Experiment gives bulk MgTiO3 (geikielite, R-3) a band gap of 3.7 eV. With BLYP, we obtain for the (0001) surface of geikielite (MgTiO3) in R-3 (4.6 Å film) a calculated bandgap energy of 3.43 eV.
With DFT-PBE, we obtain for As1 Ga1 La6 in P4/mmm, No. 123 a calculated bandgap energy of 0.00 eV.
Calculations on Bi1 Sb3 Se4 Te2 in Pm, No. 6 with SCAN yield a calculated bandgap energy of 0.48 eV.
Experiment gives MgSiO3 (enstatite, Pbca) a band gap of 8.8 eV (300 K, normal-incidence specular reflectance). Calculations on MgSiO3 in C2/m with DFT-PBE yield a calculated bandgap energy of 4.69 eV.
With HSE06@PBE, we obtain for Mo1 S4 Se2 W2 in Cm, No. 8 a calculated bandgap energy of 1.30 eV.
Calculations on Cu3 Ni2(001) surface in C2/m, No. 12 (slab thickness = 12.1 Å) with DFT-PBE yield a calculated bandgap energy of 0.00 eV.
Experimentally, bulk Si (crystalline, Fd-3m) has a band gap of 1.1 eV. Calculations on the (001) surface of diamond cubic Si in Fd-3m (5.4 Å film, hydrogen-capped) with HSE06@PBE yield a calculated bandgap energy of 2.72 eV.
Calculations on a thin (100)-oriented layer of In (thickness ~8 Å, Al replacing the outermost In atoms) with DFT-PBEsol yield a calculated bandgap energy of 0.00 eV.
Calculations on Si1 Sn3 in P4̄m2, No. 115 with DFT-HSE06 yield a calculated bandgap energy of 0.00 eV.
Experiment gives bulk Sb2Se3 (phase not stated) a band gap of 1.2 eV (direct, approximate). With r2SCAN+D4, we obtain for a 2D form of rhombohedral Sb₂Se₃ (1L nanosheet) a calculated bandgap energy of 0.78 eV.
With PBE+D3(BJ), we obtain for Al1 In1 O3(100) surface in C2/m, No. 12 (slab thickness = 6.3 Å) a calculated bandgap energy of 2.61 eV.
With DFT-PBEsol, we obtain for layered LiTiO₂(112̄0) surface (slab thickness = 5.8 Å) a calculated bandgap energy of 0.00 eV.
When In1 Te1 (P63/mmc) is measured, the band gap is 1.8 eV (film, 2 layers, scanning tunnelling spectroscopy). Calculations on a 2D form of In1 Te1 in P6₃/mmc, No. 194 (1L nanosheet) with HSE06@PBE yield a calculated bandgap energy of 2.21 eV.
With r2SCAN0, we obtain for Co2NiCl5Br in Cm a calculated bandgap energy of 4.94 eV.
Calculations on a 2D form of Mo1 Re1 S2 Se2 in Cm, No. 8 (1L nanosheet) with PBE+rVV10L yield a calculated bandgap energy of 0.00 eV.
With WC, we obtain for Mo1 Te4 W1 in Pmma, No. 51 a calculated bandgap energy of 0.70 eV.